[mBEEF] Sc4In3N7 [I4/mmm], at 3 GPa: calculated minimum vertical band gap = 1.144 eV
[DFT-PBEsol] WMo2S2Se2Te2 [P3m1] (remark: doubtful: so small a gap may close between the k-points): calculated energy band gap = 0.05 eV
[DFT-PBEsol] Fe-Pt-Ni compound Fe6PtNi [P4/mmm], P4/mmm ordering, 33% unlike pairs: density ρ = 10.35 g/cm³, ⟨dNN⟩ = 2.469 Å
[r²SCAN+D3(BJ)] In4S2Se3Te [Pm], at p = 3 GPa: photon energy at which the absorption coefficient reaches 10 μm⁻¹ = 2.121 eV, reflectivity at 589 nm = 31.77 %, optical constant n at 589 nm = 3.519, extinction coefficient at 589 nm = 0.458, optical constant n at 193 nm = 1.932, extinction coefficient at 193 nm = 2.070
[PET-OMAD-S (machine-learned potential)] Nb3C2N [Immm]: ΔHf = -0.85 eV per atom
[BEEF-vdW] Fe-Zn compound FeZn2 [I4/mmm], ↑↑ spin arrangement: average volume per atom = 13.7 Å³/atom
[vdW-DF2] Rb3SeO4F [I4/mcm]: calculated minimum vertical band gap = 4.122 eV
[DFT-PBEsol] As4SSe5 [C2/m]: calculated energy band gap = 0.00 eV; vs experiment: As4SSe5 (amorphous): optical gap 1.85 eV
[MACE-MPA-0 (machine-learned potential)] ScNi4As2 [P42/mnm]: ΔHf = -0.59 eV per atom
[DFT-HSE06] Co2Cu5Ni5 [C2/m]: magnetic moment per atom = 0.66 μ_B/atom
[rev-vdW-DF2] CO2 [Pnma]: average volume per atom = 14.3 Å³/atom; vs experiment: CO2 (Pa-3): volume 14.82 Å³/atom (150 K, diffraction)
[DFT-PBEsol] Mo-Ir compound MoIr [Pmma], lattice fixed to that of NbIr (remark: doubtful: two programs disagree under PBEsol): optical constant n at 589 nm = 4.088, extinction coefficient at 589 nm = 4.148, extinction coefficient at 193 nm = 2.319
[DFT-HSE06] γ-Ge3N4 [Fd-3m], -0.8% (110) biaxial strain: calculated minimum vertical band gap = 3.531 eV, median energy of optical transitions = 9.920 eV, energy relative to the unstrained structure = 2.567 meV/atom, mean in-plane stress σ∥ (positive = tensile) = -5.072 GPa
[evGW0@r²SCAN] Te2SeSO8 [Cm], +1% uniaxial strain along [010]: calculated energy band gap = 4.62 eV
[WC] fluorite CaF2, +1% uniaxial strain parallel to [111]: harmonic mean of the directional hole effective masses = 1.963 mₑ
[MACE-MPA-0 (machine-learned potential)] Ag2LiSbTe4 [I-42m]: stiffness matrix element C44 = 10.15 GPa, ν_VRH = 0.374, longitudinal sound speed in the polycrystalline material = 2.621 km s⁻¹, polycrystalline transverse sound velocity = 1.177 km s⁻¹, Debye temperature ΘD from the average sound velocity = 122.0 K